{"compound": "CsIr2Si2", "space_group": "I4/mmm", "method": "r²SCAN+rVV10", "formation energy [eV/atom]": -0.5}
{"compound": "potassium niobium oxide (KNbO3)", "space_group": "R-3", "observed": "KNbO3 (orthorhombic perovskite, Amm2): formation enthalpy -1336 kJ/mol (powder, 298 K, oxide melt solution calorimetry with thermochemical cycle)", "method": "r²SCAN", "formation energy [eV/atom]": -2.7}